Calculated properties

With PBE+D3(BJ), we obtain for ordered Bi2S1.5Te1.5 (R3m, rhombohedral) ((0001) in-plane biaxial strain of -0.5%) a volume per atom of 29.1 Å^3/atom.
Calculations on ordered Cd0.2Zn0.8Te (I-4m2, tetragonal) (at a pressure of 2 GPa) with DFT-PBEsol yield an a-axis lattice constant of 4.289 Å, a length of lattice vector c of 30.50 Å, a ρ of 5.991 g/cm3, a mean distance to the closest neighbouring atom of 2.616 Å, a shortest Te nearest-neighbour distance of 2.598 Å and a distance from tellurium to the furthest atom in its first coordination sphere of 2.753 Å.
Calculations on beta-Fe2PO5 (+1% axial strain in the [110] direction) with DFT-PBEsol yield a volume per atom of 11.1 Å^3/atom. Experiment gives unstrained Fe2PO5 (I41/amd) a volume of 11.08 Å³/atom (293 K, diffraction).
Calculations on In3GaAl2N6 (P3m1, trigonal) (-2% axial strain in the [0001] direction) with HSE06@PBE yield a calculated E_gap of 1.34 eV.
Calculations on B2 TiPt (at a pressure of 9 GPa) with AM05+SOC yield a calculated E_gap of 0.00 eV.
With WC, we obtain for orthorhombic LaTaO4 (+3.6% equibiaxial strain in (001), other strain components zero) a ΔE vs. the undeformed cell of 33.23 meV/atom and an average in-plane stress (tensile positive) of 9.836 GPa.
With DFT-PBEsol, we obtain for Ti2Nb2MoN5 (Cm, monoclinic) ((001) in-plane biaxial strain of +1.2%) a DOS near EF (about ±0.2 eV) of 0.446 states/eV per atom, a ΔE vs. the undeformed cell of 5.049 meV/atom and an average in-plane stress (tensile positive) of 6.871 GPa.
Calculations on TiSiC2 (P3m1, trigonal) with DFT-PBEsol yield a static relative permittivity of 19.6.